With SevenNet-0 (machine-learned potential), we obtain for VCo3Al2 (P4/mmm) (remark: without LO-TO splitting) a highest phonon wavenumber at q = 0 (without LO–TO splitting) of 351 cm^-1. Calculations on LiScTe2 (R3m) with DFT-PBEsol yield a hole effective mass (harmonic mean over directions) of 0.255 m_0, an elastic constant C11 of 65.59 GPa, an elastic constant C12 of 21.93 GPa, an elastic constant C13 of 17.46 GPa and an elastic constant C33 of 68.72 GPa. Calculations on RhLaSi2 (R-3m) with DFT (r2SCAN) yield an E_form of -0.97 eV/atom. Calculations on Pt2Nb (Immm) (uniaxial [010] strain of +3%) with optB88-vdW yield an atomic volume of 16.3 A^3/atom. In the lab, unstrained Pt2Nb (Immm) shows a volume of 15.60 Å³/atom (diffraction).